In2Al3P2As3 (R3m, No. 160) (at 8 GPa) was studied in MACE-MPA-0+D3(BJ) (machine-learned potential) (remark: without LO-TO splitting), where its highest phonon wavenumber at q = 0 (without LO–TO splitting) equals 463 cm^-1.
Cs2TiCl6 (Fm-3m) (at 4.5 GPa) was studied in DFT-PBEsol (remark: without LO-TO splitting), where its highest phonon wavenumber at q = 0 (without LO–TO splitting) equals 344 cm^-1.
TiWAs2 (Imm2, No. 44) (+1% biaxial strain in the (010) plane) was studied in DFT-PBEsol (remark: without LO-TO splitting), where its highest phonon wavenumber at q = 0 (without LO–TO splitting) equals 332 cm^-1.
WTa3O8 (Cmmm, No. 65) was studied in MACE-MPA-0 (machine-learned potential) (remark: doubtful: it relaxed to a cell whose proportions differ from the given one's by over 8%; without LO-TO splitting), where its highest phonon wavenumber at q = 0 (without LO–TO splitting) equals 616 cm^-1.
rock salt cadmium monoxide (at 3 GPa) was studied in PET-OMat-S (machine-learned potential) (remark: without LO-TO splitting), where its highest phonon wavenumber at q = 0 (without LO–TO splitting) equals 251 cm^-1. In experiments on CdO (rocksalt, Fm-3m) at ambient pressure, the highest zone-centre phonon is 262 cm⁻¹ (infrared measurements).
SiGe (I-4m2, No. 119) (-2.4% biaxial strain in the (001) plane, other dimensions held) was studied in PET-OMAD-S (machine-learned potential) (remark: without LO-TO splitting), where its highest phonon wavenumber at q = 0 (without LO–TO splitting) equals 495 cm^-1. When Si0.5Ge0.5 (diamond-type random alloy, Fd-3m) is measured, the highest zone-centre phonon is 490 cm⁻¹ (film, 300 K, Raman scattering).
Ge5Si (Imm2, No. 44) (+0.75% biaxial strain in the (001) plane) was studied in DFT (LDA) (remark: without LO-TO splitting), where its highest phonon wavenumber at q = 0 (without LO–TO splitting) equals 391 cm^-1.
Within SevenNet-l3i5 (machine-learned potential), IrCo2NiSi8 (R3m, No. 160) (remark: without LO-TO splitting) is found to have a highest phonon wavenumber at q = 0 (without LO–TO splitting) of 405 cm^-1.
Within DFT (LDA), Cd3S2Te (P3m1, No. 156) (remark: without LO-TO splitting) is found to have a highest phonon wavenumber at q = 0 (without LO–TO splitting) of 297 cm^-1.
Within DFT-PBE, K3NaCr2O8 (P-3m1) (at 6 GPa) (remark: without LO-TO splitting) is found to have a highest phonon wavenumber at q = 0 (without LO–TO splitting) of 991 cm^-1. Experimentally, K3NaCr2O8 (P-3m1) at ambient pressure has a highest zone-centre phonon of 943.5 cm⁻¹ (powder, 297 K, infrared absorption).
LaSO (Cmce) (-0.75% uniaxial strain along [100]) was studied in DFT-PBEsol (remark: without LO-TO splitting), where its highest phonon wavenumber at q = 0 (without LO–TO splitting) equals 502 cm^-1. Experimentally, unstrained LaSO (Cmce) has a highest zone-centre phonon of 498 cm⁻¹ (powder, Raman).
Within DFT-r2SCAN, elemental silicon-II (-2.4% uniaxial strain along [110]) (remark: without LO-TO splitting) is found to have a highest phonon wavenumber at q = 0 (without LO–TO splitting) of 348 cm^-1. As measured, unstrained Si (diamond, Fd-3m) has a highest zone-centre phonon of 521 cm⁻¹ (Raman scattering).
Tl2MnCoI6 (P-3m1) was studied in PET-OMat-S (machine-learned potential) (remark: without LO-TO splitting), where its highest phonon wavenumber at q = 0 (without LO–TO splitting) equals 150 cm^-1.
Within DFT (LDA), SnSi3 (P3m1, No. 156) (remark: without LO-TO splitting) is found to have a highest phonon wavenumber at q = 0 (without LO–TO splitting) of 462 cm^-1.
2H-stannic sulfide (P-3m1, No. 164) (+1.6% biaxial strain in the (0001) plane) was studied in PBE+D3(BJ) (remark: without LO-TO splitting), where its highest phonon wavenumber at q = 0 (without LO–TO splitting) equals 322 cm^-1. When unstrained SnS2 (P-3m1) is measured, the highest zone-centre phonon is 339 cm⁻¹ (single crystal, room-temperature far-infrared reflectivity).
Within PET-OMat-S (machine-learned potential), B1 zirconium(IV) carbide (remark: without LO-TO splitting) is found to have a highest phonon wavenumber at q = 0 (without LO–TO splitting) of 360 cm^-1. Experimentally, it has a zone-centre TO phonon of 13 THz (zone-centre optical mode, TO and LO not distinguished).
A nanosheet of moly disulfide (-2.4% biaxial strain in its plane) was studied in non-SCC DFTB+LJ (tight binding) (remark: without LO-TO splitting), where its highest phonon wavenumber at q = 0 (without LO–TO splitting) equals 745 cm^-1.
Within DFT (LDA), MgCuPBr (P4/mmm) (remark: without LO-TO splitting) is found to have a highest phonon wavenumber at q = 0 (without LO–TO splitting) of 318 cm^-1.
Within DFT (LDA), zinc blende mercury(II) telluride (+0.8% uniaxial strain along [110]) (remark: without LO-TO splitting) is found to have a highest phonon wavenumber at q = 0 (without LO–TO splitting) of 118 cm^-1. In the lab, HgTe (zinc blende, F-43m) shows a highest zone-centre phonon of 116 cm⁻¹ (film, 1.5 K, resonant Raman scattering).
Within DFT (LDA), Ba2ZrTiO6 (Fm-3m, No. 225) (remark: without LO-TO splitting) is found to have a highest phonon wavenumber at q = 0 (without LO–TO splitting) of 792 cm^-1.
InGaSe2 (R3m, No. 160) (at 4 GPa) was studied in DFT (LDA) (remark: without LO-TO splitting), where its highest phonon wavenumber at q = 0 (without LO–TO splitting) equals 287 cm^-1.
Within SevenNet-l3i5 (machine-learned potential), Ti2Pb3C3Sn2 (R3m, No. 160) (remark: without LO-TO splitting) is found to have a highest phonon wavenumber at q = 0 (without LO–TO splitting) of 607 cm^-1.
Within DFT-PBE, GeSiS4 (I-4, No. 82) (+3% uniaxial strain along [001]) (remark: without LO-TO splitting) is found to have a highest phonon wavenumber at q = 0 (without LO–TO splitting) of 504 cm^-1.
Within WC, Al2TaNbO8 (Cm, No. 8) (remark: without LO-TO splitting) is found to have a highest phonon wavenumber at q = 0 (without LO–TO splitting) of 949 cm^-1.
Within MACE-MPA-0 (machine-learned potential), NaCl-type yttrium monoantimonide (remark: without LO-TO splitting) is found to have a highest phonon wavenumber at q = 0 (without LO–TO splitting) of 145 cm^-1.
Within DFT-PBE, Al4As3Sb (R3m) (-2% biaxial strain in the (0001) plane) (remark: without LO-TO splitting) is found to have a highest phonon wavenumber at q = 0 (without LO–TO splitting) of 375 cm^-1.
half-Heusler lithium zinc phosphide (-1% biaxial strain in the (001) plane) was studied in DFT-PBEsol (remark: without LO-TO splitting), where its highest phonon wavenumber at q = 0 (without LO–TO splitting) equals 390 cm^-1. As measured, unstrained LiZnP (F-43m) has a highest zone-centre phonon of 363 cm⁻¹ (Raman scattering).
Within DFT-PBEsol, PbSi3C4 (Pmm2, No. 25) (on the lattice of SnSi3C4) (remark: without LO-TO splitting) is found to have a highest phonon wavenumber at q = 0 (without LO–TO splitting) of 866 cm^-1.
Within rVV10, SnZnSe2 (P-6m2) (remark: without LO-TO splitting) is found to have a highest phonon wavenumber at q = 0 (without LO–TO splitting) of 238 cm^-1.
Within PET-OMAD-S (machine-learned potential), Pb4CCl4 (I4/mmm, No. 139) (remark: without LO-TO splitting) is found to have a highest phonon wavenumber at q = 0 (without LO–TO splitting) of 340 cm^-1.
Cu2CdTiS4 (I-42m, No. 121) (-2.25% biaxial strain in the (110) plane, other dimensions held) was studied in DFT-PBEsol (remark: without LO-TO splitting), where its highest phonon wavenumber at q = 0 (without LO–TO splitting) equals 438 cm^-1.
Within DFT-PBE, Al2AsSb (P-4m2, No. 115) (+1% biaxial strain in the (001) plane) (remark: without LO-TO splitting) is found to have a highest phonon wavenumber at q = 0 (without LO–TO splitting) of 342 cm^-1.